Simulation summary

Q: What does r2SCAN+rVV10 with HSE06 band edges give for substitutional indium on the cadmium site in Cd2HgSeTe2 (Cmc21) (in the growth that favours it most)?
A: The ΔE_f(q = +1) with the Fermi energy at the VBM is -0.67 eV and the ΔE_f(q = 0) with the Fermi energy at the VBM is 0.33 eV.

Task: estimate the HSE06 hybrid DFT result for the (112) face of F6Sr2Zn (Cmce) (SrF (out of SrF2) termination above F, ZnF2, F, SrF2 and F, from the bulk band edges).
Answer: electron affinity 1.27 eV

Q: What does HSE06 hybrid DFT give for the (0001) face of S2W (P-6m2) (S termination above W, S, S, W, S and S, from the bulk band edges)?
A: The electron affinity is 3.84 eV.
Experimentally, S2W (R3m) has an electron affinity of 3.62 eV (film, 1 layer, inverse photoemission with UPS).

Q: What does r2SCAN+rVV10 give for C3H4KN7O (P21)?
A: The volume per atom is 10.6 Å³/atom.
In experiments on it, the volume is 11.08 Å³/atom (153 K, diffraction).

Q: What does r2SCAN with HSE06 band edges give for substitutional gallium on the tin site in rutile O2Sn (P42/mnm) (remark: further charges may be stable)?
A: The number of unpaired electrons per defect of charge 0 is 1 and the number of unpaired electrons per defect of charge -1 is 0.00.

Task: estimate the HSE06 hybrid DFT result for F on O's site in Au2(SeO3)2(SeO4) (Cmc21) (site 4a at 0 0.29 0.81).
Answer: donor level (+1/0) above E_v 2.25 eV, donor level (+1/0) below E_c 0.41 eV, acceptor level (0/−1) above E_v 2.58 eV and acceptor level (0/−1) below E_c 0.09 eV

Q: What does r2SCAN+rVV10 with HSE06 band edges give for substitutional magnesium on the scandium site in ClOSc (Pmmn) (remark: further charges may be stable)?
A: The emission bandwidth at 300 K for electron capture by a center of charge 0 is 0.58 eV.

Task: estimate the r2SCAN+rVV10 result for the (010) face of AgCrP2S6 (P2/c) (Ag termination above 2 S, from the bulk band edges).
Answer: valence band maximum below the vacuum level 5.80 eV

Task: estimate the r2SCAN with HSE06 band edges result for interstitial O in aragonite CaCO3 (Pnma).
Answer: number of unpaired electrons per defect of charge +1 1, number of unpaired electrons per defect of charge 0 0.00 and number of unpaired electrons per defect of charge -2 0.00

Q: What does r2SCAN with HSE06 band edges give for Al on Ge's site in CdGeAsP (Cc) (in the growth that favours it most)?
A: The ΔE_f(q = 0) with the Fermi energy at the VBM is 0.83 eV and the ΔE_f(q = -1) with the Fermi energy at the VBM is 0.84 eV.

Task: estimate the r2SCAN+rVV10 with HSE06 band edges result for Si on Ga's site in Ga2TeS2 (Cc) (site 4a at 0 0.07 0, in the growth that favours it most) (remark: further charges may be stable).
Answer: ΔE_f(q = +1) with the Fermi energy at the VBM -0.47 eV and ΔE_f(q = -1) with the Fermi energy at the VBM 3.62 eV

Q: What does r2SCAN meta-GGA give for a random alloy of Mg0.933Pt0.067S (Fm-3m)?
A: The volume per atom is 17.7 Å³/atom.

Task: estimate the r2SCAN with HSE06 band edges result for Ta vacancy in NaBa3TaO6 (R-3c) (in the growth that favours it most) (remark: further charges may be stable).
Answer: ΔE_f(q = +2) with the Fermi energy at the VBM 2.18 eV, ΔE_f(q = +1) with the Fermi energy at the VBM 3.40 eV, ΔE_f(q = 0) with the Fermi energy at the VBM 4.69 eV, ΔE_f(q = -1) with the Fermi energy at the VBM 6.27 eV, ΔE_f(q = -2) with the Fermi energy at the VBM 8.24 eV and ΔE_f(q = -3) with the Fermi energy at the VBM 10.19 eV

Task: estimate the r2SCAN meta-GGA result for the (100) surface of SrCuV2O7 (Pnma) (ending in Sr over 2 O).
Answer: mean tensile surface stress (τ_11 + τ_22)/2 0.1 N/m

Q: What does r2SCAN with HSE06 band edges give for substitutional niobium on the molybdenum site in Mo3O12Y2 (P-421m) (site 4e at 0.21 0.71 0.64)?
A: The zero-phonon line (ZPL) for electron capture at q = 0 is 3.40 eV, the reorganisation energy λ for electron capture by a centre of charge 0 is 1.00 eV, the mean energy of the phonons coupled to electron capture by a center of charge 0 is 65 meV, the lower limit on the Huang–Rhys factor for electron capture by a center of charge 0 is 15.4, the classical energy barrier to non-radiative electron capture by the defect in charge state 0 is 1.45 eV and the photoluminescence peak energy for radiative recombination of a conduction-band electron with the defect in charge state 0 is 2.40 eV.

Task: estimate the r2SCAN meta-GGA result for a complex of substitutional arsenic on the germanium site and substitutional nitrogen on the oxygen site in argutite (GeO2) (remark: As_Ge–N_O(+6) may not be converged; As_Ge–N_O(+4) has rearranged away from the named sites; As_Ge–N_O(+4) may not be converged; the host may rearrange around As_Ge–N_O(+6)).
Answer: transition level (+6/+4) above E_v -0.84 eV

Q: What does r2SCAN meta-GGA give for the (101) face of Gd5La3O12 (I212121) (LaO2 termination above Gd2O2, from the bulk band edges)?
A: The valence band maximum below the vacuum level is 4.54 eV.

Q: What does HSE06 hybrid DFT give for antisite zinc on the potassium sublattice in Ruddlesden-Popper F7K3Zn2 (site 4e at 0 0 0.18)?
A: The transition level (+1/−1) above E_v is 4.65 eV and the transition level (+1/−1) below E_c is 1.98 eV.

Task: estimate the r2SCAN+rVV10 with HSE06 band edges result for substitutional antimony on the germanium site in AgCdCuGeSe4 (I-4).
Answer: number of unpaired electrons per defect of charge +1 0.00 and number of unpaired electrons per defect of charge 0 1

Task: estimate the r2SCAN+rVV10 result for the (100) face of AuO3Se (P-1) (O termination above Se and O).
Answer: Δz of surface O (positive away from the slab center) -0.83 Å

Task: estimate the r2SCAN meta-GGA result for the (10-11) face of D019 Al3Y (P63/mmc) (2 Al termination above Y).
Answer: mean tensile surface stress (τ_11 + τ_22)/2 0.5 N/m

Q: What does r2SCAN meta-GGA give for the (010) surface of GaIrS (Pmn21) (ending in S over Ir, from the bulk band edges)?
A: The electron affinity is 5.75 eV.

Task: estimate the r2SCAN meta-GGA result for the (01-12) face of F6PbPt (R-3m) (F termination above 2 F).
Answer: calculated E_g,surf 1.83 eV

Task: estimate the PBE0 result for a complex of substitutional scandium on the hafnium site and substitutional titanium on the hafnium site in HfO4Zr (Pc) (an ordered alloy).
Answer: acceptor level (0/−1) above E_v 1.16 eV, double acceptor level (−1/−2) above E_v 4.28 eV and triple acceptor level (−2/−3) above E_v 5.62 eV